Computed values

compound & symmetry & experiment & method & remark & volume [A^3/atom] \\
\hline
RbAg₃Te₂ & C2/m & - & HSE06 hybrid DFT & - & 38.4 \\
Sc₄Ta₂B₃C & P1 & - & GGA-PBEsol & - & 15.4 \\
Cu₂ZnSnS₄ & C2 & Cu2ZnSnS4 (I-4): volume 20.02 Å³/atom (293 K, diffraction) & GGA-PBEsol & - & 19.4 \\
RuRhAl₂ & Fm3̄m & - & GGA-PBEsol & - & 13.1 \\
Mg₂Co₃O₈ & C2/m & - & SevenNet-0 (machine-learned potential) & - & 10.0 \\
Ti₃Cu₂Ga & P4/mmm & - & r2SCAN meta-GGA & - & 14.5 \\
LaAl₃S₆ & R3 & - & HSE06 hybrid DFT & - & 19.3 \\
ZrNi5B2 & Immm & - & PET-OMat-S (machine-learned potential) & - & 10.7 \\
NiAu & P4/nmm & - & EAM (force field) & doubtful: it relaxed to a cell whose proportions differ from the given one's by over 8% & 14.0 \\
VAu₃ & Pm3̄m & - & r2SCAN meta-GGA & - & 17.1 \\
Cu2HfTe3 & C2/m & volume 24.42 Å³/atom (diffraction) & MACE-MPA-0 (machine-learned potential) & - & 25.5 \\
U2RuC2 & I4/mmm & - & GGA-PBEsol & - & 14.2 \\
SrCaPt₂Al₆ & Amm2 & - & r2SCAN+SOC & - & 20.2 \\
Zn₂Sn₂P₂BiSb & P1 & - & GGA-PBEsol & - & 26.8 \\
U₂OsAl₃ & P6₃/mmc & - & GGA-PBEsol & - & 17.6 \\
Y2LuNi3In3 & Amm2 & - & GGA-PBEsol & - & 19.2 \\
TiNb2Mo4Ag & C2/m & - & GGA-PBEsol & - & 16.0 \\
Ba₂Hf₃O₈ & C2/m & - & OFR2 & - & 16.0 \\
Ag5Sn & R32 & - & PET-MAD-S 1.6 (machine-learned potential) & - & 18.3 \\
BaMn₂Bi₂ & P2₁/m & - & SevenNet-l3i5 (machine-learned potential) & not the ground state; doubtful: it relaxed to a cell whose proportions differ from the given one's by over 8% & 29.4 \\
Ga2S3 & Cmc21 & Ga2S3 (Cc): volume 21.34 Å³/atom (294 K, diffraction) & r2SCAN+D3(BJ) & - & 20.0 \\
Pt₂SeSO₈ & Amm2 & - & GGA-PBEsol & - & 11.7 \\
La4BiAsPTe & P2/m & - & PET-OMAD-S (machine-learned potential) & - & 31.0 \\
Yb2Ni4AsP3 & Amm2 & - & HISS & - & 14.2 \\